Formula	Space group	observed	Functional	Remark	Result
Mg4ZrN4	P-1	-	r2SCAN	-	lattice thermal conductivity along the a axis at room temperature from the Boltzmann transport equation with r2SCAN 6.65 W/(m·K); BTE-calculated b-direction phonon thermal conductivity κ_ph at room temperature in r2SCAN 6.80 W/(m·K); c-axis κ_lat at room temperature from first-principles Boltzmann transport (r²SCAN) 6.25 W/(m·K); phonon mean free path at 50% cumulative lattice thermal conductivity at room temperature (BTE, r2SCAN) 50.0 nm; directionally averaged lattice thermal conductivity κ_l at room temperature for a monoisotopic composition (Peierls–Boltzmann equation, r2SCAN) 6.85 W/(m·K); fractional four-phonon contribution to the inverse lifetime of heat-carrying phonons at room temperature from Boltzmann transport theory at the r2SCAN level 12.7 %
Mg2InPN4	Pmn21	-	r2SCAN	-	lattice thermal conductivity along the a axis at room temperature from the Boltzmann transport equation with r2SCAN 33.16 W/(m·K); BTE-calculated b-direction phonon thermal conductivity κ_ph at room temperature in r2SCAN 25.15 W/(m·K); c-axis κ_lat at room temperature from first-principles Boltzmann transport (r²SCAN) 33.76 W/(m·K); phonon mean free path at 50% cumulative lattice thermal conductivity at room temperature (BTE, r2SCAN) 361.1 nm; directionally averaged lattice thermal conductivity κ_l at room temperature for a monoisotopic composition (Peierls–Boltzmann equation, r2SCAN) 31.23 W/(m·K); fractional four-phonon contribution to the inverse lifetime of heat-carrying phonons at room temperature from Boltzmann transport theory at the r2SCAN level 2.1 %
Cd3Zn17O20	Pm	-	r2SCAN	-	lattice thermal conductivity along the a axis at room temperature from the Boltzmann transport equation with r2SCAN 9.55 W/(m·K); BTE-calculated b-direction phonon thermal conductivity κ_ph at room temperature in r2SCAN 9.87 W/(m·K); c-axis κ_lat at room temperature from first-principles Boltzmann transport (r²SCAN) 13.93 W/(m·K); phonon mean free path at 50% cumulative lattice thermal conductivity at room temperature (BTE, r2SCAN) 76.3 nm; directionally averaged lattice thermal conductivity κ_l at room temperature for a monoisotopic composition (Peierls–Boltzmann equation, r2SCAN) 11.74 W/(m·K); fractional four-phonon contribution to the inverse lifetime of heat-carrying phonons at room temperature from Boltzmann transport theory at the r2SCAN level 10.5 %
Al4Rh2O9	C2/m	-	r2SCAN	-	lattice thermal conductivity along the a axis at room temperature from the Boltzmann transport equation with r2SCAN 16.30 W/(m·K); BTE-calculated b-direction phonon thermal conductivity κ_ph at room temperature in r2SCAN 43.47 W/(m·K); c-axis κ_lat at room temperature from first-principles Boltzmann transport (r²SCAN) 14.90 W/(m·K); phonon mean free path at 50% cumulative lattice thermal conductivity at room temperature (BTE, r2SCAN) 55.2 nm; directionally averaged lattice thermal conductivity κ_l at room temperature for a monoisotopic composition (Peierls–Boltzmann equation, r2SCAN) 25.22 W/(m·K); fractional four-phonon contribution to the inverse lifetime of heat-carrying phonons at room temperature from Boltzmann transport theory at the r2SCAN level 5.8 %
β-lithium orthotantalate	C2/c	-	r2SCAN	-	lattice thermal conductivity along the a axis at room temperature from the Boltzmann transport equation with r2SCAN 2.88 W/(m·K); BTE-calculated b-direction phonon thermal conductivity κ_ph at room temperature in r2SCAN 2.89 W/(m·K); c-axis κ_lat at room temperature from first-principles Boltzmann transport (r²SCAN) 3.07 W/(m·K); phonon mean free path at 50% cumulative lattice thermal conductivity at room temperature (BTE, r2SCAN) 28.3 nm; directionally averaged lattice thermal conductivity κ_l at room temperature for a monoisotopic composition (Peierls–Boltzmann equation, r2SCAN) 2.96 W/(m·K); r2SCAN four-phonon scattering fraction for heat-carrying modes at room temperature 7 %
PmCu2BS4	I-42m	-	r2SCAN	-	lattice thermal conductivity along the a axis at room temperature from the Boltzmann transport equation with r2SCAN 2.64 W/(m·K); BTE-calculated b-direction phonon thermal conductivity κ_ph at room temperature in r2SCAN 2.64 W/(m·K); c-axis κ_lat at room temperature from first-principles Boltzmann transport (r²SCAN) 2.06 W/(m·K); phonon mean free path at 50% cumulative lattice thermal conductivity at room temperature (BTE, r2SCAN) 43.1 nm; directionally averaged lattice thermal conductivity κ_l at room temperature for a monoisotopic composition (Peierls–Boltzmann equation, r2SCAN) 2.45 W/(m·K); fractional four-phonon contribution to the inverse lifetime of heat-carrying phonons at room temperature from Boltzmann transport theory at the r2SCAN level 15.5 %
Tl2InGaTe4	P4/nbm	-	r2SCAN+rVV10	-	lattice thermal conductivity along the a axis at room temperature from the Boltzmann transport equation with r2SCAN 0.25 W/(m·K); BTE-calculated b-direction phonon thermal conductivity κ_ph at room temperature in r2SCAN 0.25 W/(m·K); c-axis κ_lat at room temperature from first-principles Boltzmann transport (r²SCAN) 0.77 W/(m·K); phonon mean free path at 50% cumulative lattice thermal conductivity at room temperature (BTE, r2SCAN) 3.4 nm; directionally averaged lattice thermal conductivity κ_l at room temperature for a monoisotopic composition (Peierls–Boltzmann equation, r2SCAN) 0.43 W/(m·K); fractional four-phonon contribution to the inverse lifetime of heat-carrying phonons at room temperature from Boltzmann transport theory at the r2SCAN level 29.5 %
GaGe2SbTe6	P312	-	r2SCAN+rVV10	-	lattice thermal conductivity along the a axis at room temperature from the Boltzmann transport equation with r2SCAN 1.53 W/(m·K); BTE-calculated b-direction phonon thermal conductivity κ_ph at room temperature in r2SCAN 1.53 W/(m·K); c-axis κ_lat at room temperature from first-principles Boltzmann transport (r²SCAN) 0.68 W/(m·K); phonon mean free path at 50% cumulative lattice thermal conductivity at room temperature (BTE, r2SCAN) 40.0 nm; directionally averaged lattice thermal conductivity κ_l at room temperature for a monoisotopic composition (Peierls–Boltzmann equation, r2SCAN) 1.25 W/(m·K); fractional four-phonon contribution to the inverse lifetime of heat-carrying phonons at room temperature from Boltzmann transport theory at the r2SCAN level 6.0 %
ZnSnAsP	I212121	ZnSnAsP (alloy, I-42d): thermal conductivity 2.3 W/(m K) (300 K, flash thermal diffusivity)	r2SCAN	-	lattice thermal conductivity along the a axis at room temperature from the Boltzmann transport equation with r2SCAN 23.82 W/(m·K); BTE-calculated b-direction phonon thermal conductivity κ_ph at room temperature in r2SCAN 25.03 W/(m·K); c-axis κ_lat at room temperature from first-principles Boltzmann transport (r²SCAN) 22.60 W/(m·K); phonon mean free path at 50% cumulative lattice thermal conductivity at room temperature (BTE, r2SCAN) 683.0 nm; directionally averaged lattice thermal conductivity κ_l at room temperature for a monoisotopic composition (Peierls–Boltzmann equation, r2SCAN) 24.61 W/(m·K); fractional four-phonon contribution to the inverse lifetime of heat-carrying phonons at room temperature from Boltzmann transport theory at the r2SCAN level 11.0 %
CsSr2I5	P21/c	-	r2SCAN	-	lattice thermal conductivity along the a axis at room temperature from the Boltzmann transport equation with r2SCAN 0.30 W/(m·K); BTE-calculated b-direction phonon thermal conductivity κ_ph at room temperature in r2SCAN 0.31 W/(m·K); c-axis κ_lat at room temperature from first-principles Boltzmann transport (r²SCAN) 0.33 W/(m·K); phonon mean free path at 50% cumulative lattice thermal conductivity at room temperature (BTE, r2SCAN) 8.7 nm; directionally averaged lattice thermal conductivity κ_l at room temperature for a monoisotopic composition (Peierls–Boltzmann equation, r2SCAN) 0.31 W/(m·K); fractional four-phonon contribution to the inverse lifetime of heat-carrying phonons at room temperature from Boltzmann transport theory at the r2SCAN level 16.2 %
Ho6IrO12	R-3	-	r2SCAN	without scattering by spins	lattice thermal conductivity along the a axis at room temperature from the Boltzmann transport equation with r2SCAN 4.25 W/(m·K); BTE-calculated b-direction phonon thermal conductivity κ_ph at room temperature in r2SCAN 4.25 W/(m·K); c-axis κ_lat at room temperature from first-principles Boltzmann transport (r²SCAN) 5.66 W/(m·K); directionally averaged lattice thermal conductivity κ_l at room temperature for a monoisotopic composition (Peierls–Boltzmann equation, r2SCAN) 4.72 W/(m·K); r2SCAN Boltzmann-transport lattice thermal conductivity κ_l along the best-conducting direction at room temperature 5.66 W/(m·K)
orthorhombic tin selenide	Pnma	thermal conductivity 0.74 W/(m K) (polycrystal, 95% dense, 300 K, less the electrons' part, laser flash), thermal conductivity 1.9 W/(m K) (single crystal, along c, 300 K, total)	r2SCAN+rVV10	-	lattice thermal conductivity along the a axis at room temperature from the Boltzmann transport equation with r2SCAN 0.94 W/(m·K); BTE-calculated b-direction phonon thermal conductivity κ_ph at room temperature in r2SCAN 2.88 W/(m·K); c-axis κ_lat at room temperature from first-principles Boltzmann transport (r²SCAN) 1.43 W/(m·K); phonon mean free path at 50% cumulative lattice thermal conductivity at room temperature (BTE, r2SCAN) 13.3 nm; directionally averaged lattice thermal conductivity κ_l at room temperature for a monoisotopic composition (Peierls–Boltzmann equation, r2SCAN) 1.79 W/(m·K); fractional four-phonon contribution to the inverse lifetime of heat-carrying phonons at room temperature from Boltzmann transport theory at the r2SCAN level 15.7 %
MgGa2SiN4	I-42m	-	r2SCAN	-	lattice thermal conductivity along the a axis at room temperature from the Boltzmann transport equation with r2SCAN 88.98 W/(m·K); BTE-calculated b-direction phonon thermal conductivity κ_ph at room temperature in r2SCAN 88.98 W/(m·K); c-axis κ_lat at room temperature from first-principles Boltzmann transport (r²SCAN) 80.96 W/(m·K); phonon mean free path at 50% cumulative lattice thermal conductivity at room temperature (BTE, r2SCAN) 296.9 nm; directionally averaged lattice thermal conductivity κ_l at room temperature for a monoisotopic composition (Peierls–Boltzmann equation, r2SCAN) 92.22 W/(m·K); fractional four-phonon contribution to the inverse lifetime of heat-carrying phonons at room temperature from Boltzmann transport theory at the r2SCAN level 2.0 %
orthorhombic magnesium germanium nitride	Pna21	-	r2SCAN	-	lattice thermal conductivity along the a axis at room temperature from the Boltzmann transport equation with r2SCAN 62.58 W/(m·K); BTE-calculated b-direction phonon thermal conductivity κ_ph at room temperature in r2SCAN 66.05 W/(m·K); c-axis κ_lat at room temperature from first-principles Boltzmann transport (r²SCAN) 67.57 W/(m·K); phonon mean free path at 50% cumulative lattice thermal conductivity at room temperature (BTE, r2SCAN) 279.9 nm; directionally averaged lattice thermal conductivity κ_l at room temperature for a monoisotopic composition (Peierls–Boltzmann equation, r2SCAN) 72.27 W/(m·K); fractional four-phonon contribution to the inverse lifetime of heat-carrying phonons at room temperature from Boltzmann transport theory at the r2SCAN level 1.9 %
γ-calcium orthogermanate	-	Ca2GeO4 (cunyite, Pnma): thermal conductivity 0.03 W/(cm K) (298 K, Cr4+-doped laser crystal)	r2SCAN	-	lattice thermal conductivity along the a axis at room temperature from the Boltzmann transport equation with r2SCAN 5.13 W/(m·K); BTE-calculated b-direction phonon thermal conductivity κ_ph at room temperature in r2SCAN 7.95 W/(m·K); c-axis κ_lat at room temperature from first-principles Boltzmann transport (r²SCAN) 8.07 W/(m·K); phonon mean free path at 50% cumulative lattice thermal conductivity at room temperature (BTE, r2SCAN) 48.3 nm; directionally averaged lattice thermal conductivity κ_l at room temperature for a monoisotopic composition (Peierls–Boltzmann equation, r2SCAN) 7.18 W/(m·K); fractional four-phonon contribution to the inverse lifetime of heat-carrying phonons at room temperature from Boltzmann transport theory at the r2SCAN level 3.2 %
Si2TeS3	P21/c	-	r2SCAN+rVV10	-	lattice thermal conductivity along the a axis at room temperature from the Boltzmann transport equation with r2SCAN 0.54 W/(m·K); BTE-calculated b-direction phonon thermal conductivity κ_ph at room temperature in r2SCAN 1.99 W/(m·K); c-axis κ_lat at room temperature from first-principles Boltzmann transport (r²SCAN) 4.44 W/(m·K); phonon mean free path at 50% cumulative lattice thermal conductivity at room temperature (BTE, r2SCAN) 14.9 nm; directionally averaged lattice thermal conductivity κ_l at room temperature for a monoisotopic composition (Peierls–Boltzmann equation, r2SCAN) 2.31 W/(m·K); fractional four-phonon contribution to the inverse lifetime of heat-carrying phonons at room temperature from Boltzmann transport theory at the r2SCAN level 13.5 %
BaCa2P2	P-3m1	-	r2SCAN+rVV10	-	lattice thermal conductivity along the a axis at room temperature from the Boltzmann transport equation with r2SCAN 4.54 W/(m·K); BTE-calculated b-direction phonon thermal conductivity κ_ph at room temperature in r2SCAN 4.54 W/(m·K); c-axis κ_lat at room temperature from first-principles Boltzmann transport (r²SCAN) 3.55 W/(m·K); phonon mean free path at 50% cumulative lattice thermal conductivity at room temperature (BTE, r2SCAN) 46.1 nm; directionally averaged lattice thermal conductivity κ_l at room temperature for a monoisotopic composition (Peierls–Boltzmann equation, r2SCAN) 4.24 W/(m·K); fractional four-phonon contribution to the inverse lifetime of heat-carrying phonons at room temperature from Boltzmann transport theory at the r2SCAN level 6.7 %
AlSb	F-43m	thermal conductivity 60 W/(m K) (sphalerite, 300 K), thermal conductivity 0.6 W/(cm K) (298 K, lattice part)	r2SCAN+rVV10	-	lattice thermal conductivity along the a axis at room temperature from the Boltzmann transport equation with r2SCAN 56.39 W/(m·K); BTE-calculated b-direction phonon thermal conductivity κ_ph at room temperature in r2SCAN 56.39 W/(m·K); c-axis κ_lat at room temperature from first-principles Boltzmann transport (r²SCAN) 56.39 W/(m·K); phonon mean free path at 50% cumulative lattice thermal conductivity at room temperature (BTE, r2SCAN) 326.6 nm; directionally averaged lattice thermal conductivity κ_l at room temperature for a monoisotopic composition (Peierls–Boltzmann equation, r2SCAN) 58.80 W/(m·K); fractional four-phonon contribution to the inverse lifetime of heat-carrying phonons at room temperature from Boltzmann transport theory at the r2SCAN level 21.0 %
Mg3TeSe2	Cc	-	r2SCAN+rVV10	-	lattice thermal conductivity along the a axis at room temperature from the Boltzmann transport equation with r2SCAN 10.02 W/(m·K); BTE-calculated b-direction phonon thermal conductivity κ_ph at room temperature in r2SCAN 8.75 W/(m·K); c-axis κ_lat at room temperature from first-principles Boltzmann transport (r²SCAN) 10.27 W/(m·K); phonon mean free path at 50% cumulative lattice thermal conductivity at room temperature (BTE, r2SCAN) 112.7 nm; directionally averaged lattice thermal conductivity κ_l at room temperature for a monoisotopic composition (Peierls–Boltzmann equation, r2SCAN) 10.13 W/(m·K); fractional four-phonon contribution to the inverse lifetime of heat-carrying phonons at room temperature from Boltzmann transport theory at the r2SCAN level 13.8 %
monoclinic Gd2O3	C2/m	Gd2O3 (Ia-3): thermal conductivity 0.1 W/(cm K)	r2SCAN	without scattering by spins	lattice thermal conductivity along the a axis at room temperature from the Boltzmann transport equation with r2SCAN 3.03 W/(m·K); BTE-calculated b-direction phonon thermal conductivity κ_ph at room temperature in r2SCAN 3.20 W/(m·K); c-axis κ_lat at room temperature from first-principles Boltzmann transport (r²SCAN) 2.44 W/(m·K); directionally averaged lattice thermal conductivity κ_l at room temperature for a monoisotopic composition (Peierls–Boltzmann equation, r2SCAN) 2.90 W/(m·K); r2SCAN Boltzmann-transport lattice thermal conductivity κ_l along the best-conducting direction at room temperature 3.20 W/(m·K)
rhombohedral PrZnPO	-	-	r2SCAN	-	lattice thermal conductivity along the a axis at room temperature from the Boltzmann transport equation with r2SCAN 11.51 W/(m·K); BTE-calculated b-direction phonon thermal conductivity κ_ph at room temperature in r2SCAN 11.51 W/(m·K); c-axis κ_lat at room temperature from first-principles Boltzmann transport (r²SCAN) 6.37 W/(m·K); phonon mean free path at 50% cumulative lattice thermal conductivity at room temperature (BTE, r2SCAN) 84.8 nm; directionally averaged lattice thermal conductivity κ_l at room temperature for a monoisotopic composition (Peierls–Boltzmann equation, r2SCAN) 10.00 W/(m·K); fractional four-phonon contribution to the inverse lifetime of heat-carrying phonons at room temperature from Boltzmann transport theory at the r2SCAN level 6.0 %
ZrSnTe3	R-3	-	r2SCAN	-	lattice thermal conductivity along the a axis at room temperature from the Boltzmann transport equation with r2SCAN 0.64 W/(m·K); BTE-calculated b-direction phonon thermal conductivity κ_ph at room temperature in r2SCAN 0.64 W/(m·K); c-axis κ_lat at room temperature from first-principles Boltzmann transport (r²SCAN) 0.63 W/(m·K); phonon mean free path at 50% cumulative lattice thermal conductivity at room temperature (BTE, r2SCAN) 8.2 nm; directionally averaged lattice thermal conductivity κ_l at room temperature for a monoisotopic composition (Peierls–Boltzmann equation, r2SCAN) 0.64 W/(m·K); fractional four-phonon contribution to the inverse lifetime of heat-carrying phonons at room temperature from Boltzmann transport theory at the r2SCAN level 14.9 %
CsMoBr4	R3m	-	r2SCAN	without scattering by spins	lattice thermal conductivity along the a axis at room temperature from the Boltzmann transport equation with r2SCAN 0.19 W/(m·K); BTE-calculated b-direction phonon thermal conductivity κ_ph at room temperature in r2SCAN 0.19 W/(m·K); c-axis κ_lat at room temperature from first-principles Boltzmann transport (r²SCAN) 0.33 W/(m·K); directionally averaged lattice thermal conductivity κ_l at room temperature for a monoisotopic composition (Peierls–Boltzmann equation, r2SCAN) 0.24 W/(m·K); r2SCAN Boltzmann-transport lattice thermal conductivity κ_l along the best-conducting direction at room temperature 0.33 W/(m·K)
InAsSe	Pnma	-	r2SCAN+rVV10	-	lattice thermal conductivity along the a axis at room temperature from the Boltzmann transport equation with r2SCAN 4.16 W/(m·K); BTE-calculated b-direction phonon thermal conductivity κ_ph at room temperature in r2SCAN 10.87 W/(m·K); c-axis κ_lat at room temperature from first-principles Boltzmann transport (r²SCAN) 0.93 W/(m·K); phonon mean free path at 50% cumulative lattice thermal conductivity at room temperature (BTE, r2SCAN) 47.6 nm; directionally averaged lattice thermal conductivity κ_l at room temperature for a monoisotopic composition (Peierls–Boltzmann equation, r2SCAN) 5.36 W/(m·K); fractional four-phonon contribution to the inverse lifetime of heat-carrying phonons at room temperature from Boltzmann transport theory at the r2SCAN level 10.0 %